HSE06@PBE gives corundum-type In2O3 (R-3c) a calculated direct gap E_g,dir of 2.695 eV. In experiments on In2O3 (cubic bixbyite, Ia-3), the band gap is 2.9 eV.

PBEsol gives a (010)-oriented surface of monoclinic MgZnO2 (#8) (8.2-Å-thick slab) a calculated direct gap E_g,dir of 2.090 eV. Measurements on MgZnO2 (alloy, P63mc) find a band gap of 4.5 eV (film).

PBEsol gives a (110)-oriented surface of orthorhombic tridymite (SiO2) (#20) (4.3-Å-thick slab) a calculated direct gap E_g,dir of 5.487 eV. In experiments on bulk SiO2 (P42/mnm), the optical gap is 8.75 eV (single crystal, 290 K, optical absorption threshold).

PBE+D3(BJ) predicts that a (10-10)-oriented surface of wurtzite BP (8.3-Å-thick slab) has a calculated direct gap E_g,dir of 1.748 eV. Experimentally, BP (F-43m) has a smallest direct gap of 4.25 eV (film, photo- and electroreflectance).

HSE06@PBE gives a (11-20)-oriented surface of rhombohedral BaMgC2O6 (#166) (5.0-Å-thick slab) a calculated direct gap E_g,dir of 5.761 eV.

PBE+D3(BJ) gives a sheet of Bi4S3Te3 (C2/m) (2 layers) a calculated direct gap E_g,dir of 0.617 eV. In experiments on bulk Bi2Te1.5S1.5 (alloy, R-3m), the band gap is 0.2 eV (ARPES at 10-80 K).

PBE0@PBE predicts that a (110)-oriented surface of CdTe (11.7-Å-thick slab) has a calculated direct gap E_g,dir of 2.596 eV. When bulk CdTe (F-43m) is measured, the band gap is 1.45 eV (bulk).

RPBE gives the (010) surface of SiC (Cm) (5.8 Å film) (remark: doubtful: the gap is so narrow that the bands may be crossed or inverted) a calculated direct gap E_g,dir of 0.183 eV. Measurements on bulk SiC (3C, F-43m) find a smallest direct gap of 6.0 eV (298 K).